Calculated properties

GGA-PBEsol gives BiSbSTe2 in Pm a volume of 31 Å³/atom.

GGA-PBEsol gives FeCoPt$_2$ in P4mm a volume of 13 Å³/atom.

SevenNet-l3i5+D3(BJ) (machine-learned potential) predicts that Li2TaNbO6 in R-3 has a volume of 11 Å³/atom.

GFN1-xTB (tight binding) predicts that TaNbW2S4Se4 in P-6m2 has a volume of 17 Å³/atom.

PET-OMat-S (machine-learned potential) gives TlGaSeTe in P4/mbm a volume of 30 Å³/atom.

PET-MAD-S 1.6 (machine-learned potential) gives Al$_2$Cu in C2/m a volume of 14 Å³/atom. In the lab, Al2Cu (I4/mcm) shows a volume of 14.96 Å³/atom (diffraction).

MACE-MPA-0 (machine-learned potential) gives ScGa$_3$O$_6$ in R3 a volume of 11 Å³/atom.

GGA-PBEsol predicts that SnGeSb$_2$Te$_5$ in Cm has a volume of 31 Å³/atom.